Calculated properties

Sr2MgReO6 (I4/m) was studied in LAK, where its net moment equals 0.10 μB/atom.
Within DFT (LDA), GaMnInF₆ (P312, trigonal) is found to have a net moment of 0.56 μB/atom.
Al₅FeMn₄ (P4/mmm, tetragonal) was studied in DFT-r2SCAN (remark: doubtful: it relaxed to a cell whose proportions differ from the given one's by over 8%), where its net moment equals 1.28 μB/atom.
Al₅Mn₂Mo (I4/mmm, tetragonal) (-4.5% uniaxial strain parallel to [100]) was studied in DFT-r2SCAN, where its net moment equals 0.68 μB/atom.
AgPd₂Fe (P4/mmm, tetragonal) was studied in N12, where its net moment equals 0.85 μB/atom.
Within DFT-r2SCAN, SmSF (R3̄m, rhombohedral) is found to have a net moment of 1.67 μB/atom.
GaCoSrO₆ (P3̄1c, trigonal) was studied in DFT-HSE06, where its net moment equals 0.44 μB/atom.
Within HSE03, layered CrLiO₂ (R3̄m, rhombohedral) (+0.8% uniaxial strain parallel to [0001]) (remark: not the ground state) is found to have a net moment of 0.75 μB/atom.
CrS (P6₃/mmc, hexagonal) was studied in DFT-HSE06 (remark: not the ground state), where its net moment equals 2.00 μB/atom.
D023 Pd₃Mn (I4/mmm, tetragonal) was studied in DFT-r2SCAN (remark: not the ground state), where its net moment equals 1.26 μB/atom.
Within AM05, Cu₃Ni₂ (Immm, orthorhombic) ((100) biaxial strain, ε = -1%) is found to have a net moment of 0.02 μB/atom.
Within r²SCAN-L, Pd₃Co (Pmmn, orthorhombic) (parallel (FM) spin order) is found to have a net moment of 0.73 μB/atom. Experimentally, Pd3Co (phase not stated) has a saturation moment per atom of 0.84 μB.
Ni₅Pt₂Co (I4/mmm, tetragonal) (-0.75% uniaxial strain parallel to [001]) was studied in OFR2, where its net moment equals 0.70 μB/atom.
Within DFT (LDA), Co₄FeNi₅ (P4/mmm, tetragonal) is found to have a net moment of 1.25 μB/atom.
CoPt7Si2 (I4/mmm) was studied in SCAN (remark: doubtful: the cell isn't fully relaxed), where its net moment equals 0.28 μB/atom.
zircon-type VGdO₄ (uniaxial ε_[001] = -2.4%, ε⊥ = 0) was studied in DFT-PBEsol, where its net moment equals 1.17 μB/atom.
BiUTe (P4/nmm, tetragonal) ((001) biaxial strain, ε = +1%) was studied in PBEsol+SOC, where its net moment equals 0.74 μB/atom. As measured, unstrained BiUTe (P4/nmm) has a saturation moment per atom of 0.7333 μB (single crystal, along c, 2 K, VSM magnetisation against field).
Cr8Co6PdPt (P2/m) (on the lattice of Ti8Co6PdPt) was studied in DFT-PBEsol, where its net moment equals 1.63 μB/atom.
Within DFT-r2SCAN, Pt₃Fe₅ (I4̄m2, tetragonal) (at 3 GPa) is found to have a net moment of 1.96 μB/atom.
In₃PtPd₂Ti₃ (P6̄2m, hexagonal) (+1.2% uniaxial strain parallel to [0001]) was studied in HISS, where its net moment equals 0.40 μB/atom.
Within rSCAN, InPtMnTi (F4̄3m, cubic) (remark: doubtful) is found to have a net moment of 0.70 μB/atom.
Rb2MnF4 (Fmmm) was studied in DFT-HSE06, where its net moment equals 0.00 μB/atom.
Within DFT-PBEsol, AlGa₄Fe (I4/mcm, tetragonal) (uniaxial ε_[110] = +3%, ε⊥ = 0) is found to have a net moment of 0.11 μB/atom.
Ti2MnRu3 (P4/mmm) was studied in DFT-PBEsol, where its net moment equals 0.54 μB/atom.